Q: What does DFT (LDA) give for D023 zirconium trialuminide (space group I4/mmm, #139)?
A: The volume per atom is 17 Å³/atom.
As measured, it has a volume of 17.26 Å³/atom (diffraction).

Task: estimate the EAM (force field) result for PdAu (space group R-3m, #166) (superlattice, 4/4 stacking).
Answer: volume per atom 16 Å³/atom